DFT results

CdZn$_{2}$Se$_{3}$ (cadmium zinc selenide) (P3m1), (11$\bar{2}$0) face, 4.2 Å film
functional: DFT-PBE
surface energy: 0.20 J/m2

Ni2TlS2 (I4/mmm), (100) surface, 3.7 Å film
functional: DFT (LDA)
surface energy: 0.61 J/m2

tungsten hemiboride (I4/mcm), vanadium replacing tungsten, 1 in 16
functional: DFT-r2SCAN
density of states N(E) averaged over approximately E$_{F}$ ± 0.4 eV: 0.502 states/eV per atom

silver aluminum ditelluride (110) (I$\bar{4}$2d), 8.8 Å film
functional: DFT-PBEsol
CBM depth below vacuum: 3.99 eV

gallium monophosphide (110), 11.7 Å film
functional: LAK
ionization potential: 5.75 eV
experimental value: ionisation energy 5.98 eV (single crystal, (110) face, 1x1 surface)

SnPb$_{2}$Se$_{2}$Te (C2/m), point defect Al$_{\mathrm{Sn}}$, 1 in 5
functional: DFT-PBEsol
unit cell dimension a: 7.489 angstrom
unit-cell parameter b: 13.05 angstrom
lattice parameter c: 4.318 angstrom
average distance from the impurity site to the 6 nearest atoms: 2.728 angstrom
relative change in volume per atom: -1.404 %

BaCa$_{2}$Sb$_{2}$ (barium calcium antimonide) (P$\bar{3}$m1), point defect V$_{\mathrm{Ca}}$[0], 30-atom cell
functional: DFT (LDA)
mean radial displacement of the defect's first coordination shell (positive outward): 0.142 angstrom
displacement d$_{max}$ of the most displaced host atom: 0.377 angstrom

tungsten mononitride (10$\bar{1}$0) (P6$_{3}$mc), 10.0 Å film
functional: WC
density of states N(E) averaged over approximately E$_{F}$ ± 0.4 eV: 0.601 states/eV per atom

CdI2-type FeBr2 (P-3m1)
functional: LDA (VWN)
magnetization M: 1.33 μB per atom
experimental value: saturation moment per atom 1.416 μB (in a saturating field, 4.2 K, magnetization above the metamagnetic transition at 3.15 T)

SrFeCO$_{2}$ (P4/mmm), point defect N$_{\mathrm{C}}$, 16.7% N
functional: DFT-PBEsol
density of states N(E) averaged over approximately E$_{F}$ ± 0.4 eV: 0.401 states/eV per atom
electron spin polarization in an energy window around E$_{F}$: -22.81 %
total spin moment per cell: 10.45 Bohr magnetons
maximum site-projected spin moment: 1.959 Bohr magnetons

ordered In$_{0.6}$Ga$_{0.4}$As (010) (Cm), 8.5 Å film
functional: DFT-PBE
surface energy: 0.45 J/m2

α-gallium germanium telluride, sheet, 2 layers
functional: PBE+D2
CBM depth below vacuum: 4.13 eV

Mg$_{14}$AgSb (magnesium silver antimonide) (P$\bar{6}$m2), point defect Mg$_{\mathrm{i}}$[0], 32-atom cell, from the pure elements
functional: DFT-PBEsol
energy of formation: 1.23 eV

Ga2Al3Sb5 (C2)
functional: r²SCAN+rVV10
calculated smallest direct gap: 1.426 eV

In$_{2}$GaPSb$_{2}$ (010) (Imm2), 6.7 Å film
functional: DFT-PBE
surface energy: 0.45 J/m2

LaCuGe (P63/mmc), (11-20) surface, 4.3 Å film
functional: DFT-PBE
ionization potential: 3.18 eV